Simulation summary

## LiCoPO4 in Cmcm
r²SCAN+U results
volume: 10 Å³/atom
measured: LiCoPO4 (Pnma): volume 10.09 Å³/atom (298 K, diffraction)

## tetragonal LiAg₂PS₄ in #121
r²SCAN+rVV10 results
volume: 19 Å³/atom

## tetragonal ThU₂Sb₂N₃ in #129
r2SCAN meta-GGA results
volume: 21 Å³/atom

## cubic RbKSe in #216
r²SCAN+rVV10 results
volume: 40 Å³/atom

## orthorhombic Ra₂BN₂H in #63
r²SCANh results
volume: 21 Å³/atom

## MnSb4 in P21/c
r²SCAN+rVV10 results
volume: 28 Å³/atom

## AuRhO2 in R-3m
r2SCAN meta-GGA results
volume: 13 Å³/atom

## orthorhombic NbNi₂Be₃ in #31
r2SCAN meta-GGA results
volume: 10 Å³/atom

## monoclinic Ga₃P₄H₃ in #8
r2SCAN meta-GGA results
volume: 17 Å³/atom

## trigonal SrMg₂As₂ in #164
r²SCAN+rVV10 results
volume: 25 Å³/atom

## orthorhombic K₃Au₅In in #74
DFT (PBE) results
volume: 27 Å³/atom
measured: volume 25.80 Å³/atom (293 K, diffraction)

## tetragonal Gd₄ThCN₄ in #139
r2SCAN meta-GGA results
volume: 16 Å³/atom

## cubic phosphorus(III) oxide (P₄O₆) in #227
r²SCAN+D4 results
volume: 17 Å³/atom
measured: P4O6 (P21/m): volume 16.60 Å³/atom (diffraction)

## HfGa3 in Pm-3m
DFT (PBE) results
volume: 17 Å³/atom
measured: HfGa3 (I4/mmm): volume 17.01 Å³/atom (diffraction)

## tetragonal Sr₂V₂O₅ in #123
r2SCAN meta-GGA results
volume: 13 Å³/atom

## ReNi in Pmma
r2SCAN meta-GGA results
volume: 12 Å³/atom